{"compound": "hexagonal Al3Ta3C5", "space_group": "P63/mmc", "system": "at 10 GPa", "method": "DFT (PBEsol)", "volume change [%]": -3.724}
{"compound": "GaAsP2", "system": "atomically thin sheet, +1.5% uniaxial strain along a shortest lattice vector", "method": "DFT (PBEsol)", "remark": "doubtful", "IP [eV]": 5.59}
{"compound": "cubic SnTiBa2O6", "space_group": "Fm-3m", "method": "rigid-ion Morse (force field)", "Hill shear modulus [GPa]": 88.36, "Young's modulus (Voigt–Reuss–Hill average) [GPa]": 223.6, "elastic stiffness constant C11 [GPa]": 240.0, "elastic stiffness constant C12 [GPa]": 117.8, "elastic stiffness constant C44 [GPa]": 113.2, "Poisson's ratio (Voigt–Reuss–Hill average)": 0.265}
{"compound": "Ag3In3Sn2", "space_group": "Pmm2", "system": "at 2 GPa", "method": "r2SCAN meta-GGA", "a-axis lattice constant [Å]": 4.477, "b [Å]": 6.202, "cell length c [Å]": 6.490, "ρ [g/cm³]": 8.343, "⟨dNN⟩ [Å]": 2.893, "shortest Ag nearest-neighbour distance [Å]": 2.801}
{"compound": "monoclinic W3Ta2ZrC6", "space_group": "Cm", "method": "DFT (PBE)", "a-axis lattice constant [Å]": 16.38, "b [Å]": 3.146, "cell length c [Å]": 5.479, "ρ [g/cm³]": 13.39, "⟨dNN⟩ [Å]": 2.170, "lattice parameter β (conventional cell) [deg]": 109.0}
{"compound": "cubic Sc4MnMgSe8", "space_group": "F-43m", "method": "PBE+U", "maximum site-projected spin moment [μB]": 4.540}
{"compound": "tetragonal TmNaO2", "space_group": "I41/amd", "method": "r2SCAN meta-GGA", "magnetization M [μB per atom]": 0.50}
{"compound": "In4Se3S", "space_group": "P3m1", "method": "rVV10", "me* [m0]": 0.07}
{"compound": "tetragonal AgAsO2", "space_group": "P4mm", "system": "on the lattice of AgSbO2", "method": "r2SCAN meta-GGA", "remark": "doubtful", "N(E) within ~0.2 eV of EF [states/eV per atom]": 0.093}
{"compound": "orthorhombic CoRhLu", "space_group": "Imma", "system": "+3% biaxial strain in the (001) plane", "method": "PW91", "N(E) within ~0.2 eV of EF [states/eV per atom]": 1.127, "electron spin polarization in an energy window around EF [%]": -26.85, "maximum site-projected spin moment [μB]": 1.195}
{"compound": "rhombohedral GeSi2N4", "space_group": "R3m", "system": "at 8 GPa", "method": "HSE06@PBE", "calculated band gap [eV]": 4.01}
{"compound": "rhombohedral Sb", "space_group": "R-3m", "method": "r2SCAN+D3(BJ)", "volume per atom [Å³/atom]": 30.5, "experiment": "volume 30.14 Å³/atom (diffraction)"}
{"compound": "trigonal PbZnSeTe", "space_group": "P3m1", "method": "PW91", "me* [m0]": 0.40}
{"compound": "monoclinic MoTi5C6", "space_group": "C2/m", "method": "GFN1-xTB (tight binding)", "bulk modulus B [GPa]": 253}
{"compound": "orthorhombic Na3Sb", "space_group": "Pmm2", "method": "DFT (PBEsol)", "volume per atom [Å³/atom]": 27.8, "experiment": "Na3Sb (P63/mmc): volume 29.48 Å³/atom (diffraction)"}
{"compound": "tetragonal NbTaCN", "space_group": "P4/mmm", "system": "-2.4% biaxial strain in the (100) plane", "method": "BLYP", "N(E) within ~0.2 eV of EF [states/eV per atom]": 0.436, "average vF [10⁵ m/s]": 7.941, "elastic strain energy [meV atom⁻¹]": 22.65, "average in-plane stress (σxx + σyy)/2 (tensile > 0) [GPa]": -13.13}
{"compound": "CdZnTe2", "space_group": "P3m1", "method": "revPBE", "me* [m0]": 0.07}
{"compound": "wurtzite InP", "space_group": "P63mc", "system": "-2% biaxial strain in the (0001) plane", "method": "DFT (PBEsol)", "volume per atom [Å³/atom]": 24.5, "experiment": "unstrained InP (F-43m): volume 25.03 Å³/atom (diffraction)"}
{"compound": "hexagonal BeAuSb", "space_group": "P63mc", "method": "PBEsol+D3(BJ)", "volume per atom [Å³/atom]": 18.7}
{"compound": "orthorhombic SnLi3C2", "space_group": "Imm2", "method": "DFT (PBE)", "remark": "doubtful: the gap is so narrow that the bands may be inverted", "me* [m0]": 0.87}
{"compound": "SnMoS3Se", "space_group": "P3m1", "method": "r2SCAN+rVV10", "remark": "doubtful: it includes the strain energy of another functional's geometry", "formation energy per atom [eV per atom]": -0.47}
{"compound": "monoclinic AlGaSe3", "space_group": "Cm", "method": "SevenNet-0+D3(BJ) (machine-learned potential)", "bulk modulus B [GPa]": 57}
{"compound": "orthorhombic Si3GeO8", "space_group": "Pmmm", "system": "+1% uniaxial strain along [100]", "method": "DFT-LDA", "mh* (harmonic average over directions) [m0]": 1.259}
{"compound": "rhombohedral Zn2Hg3SeTe4", "space_group": "R3m", "system": "-0.5% biaxial strain in the (0001) plane", "method": "DFT (PBEsol)", "volume per atom [Å³/atom]": 30.5}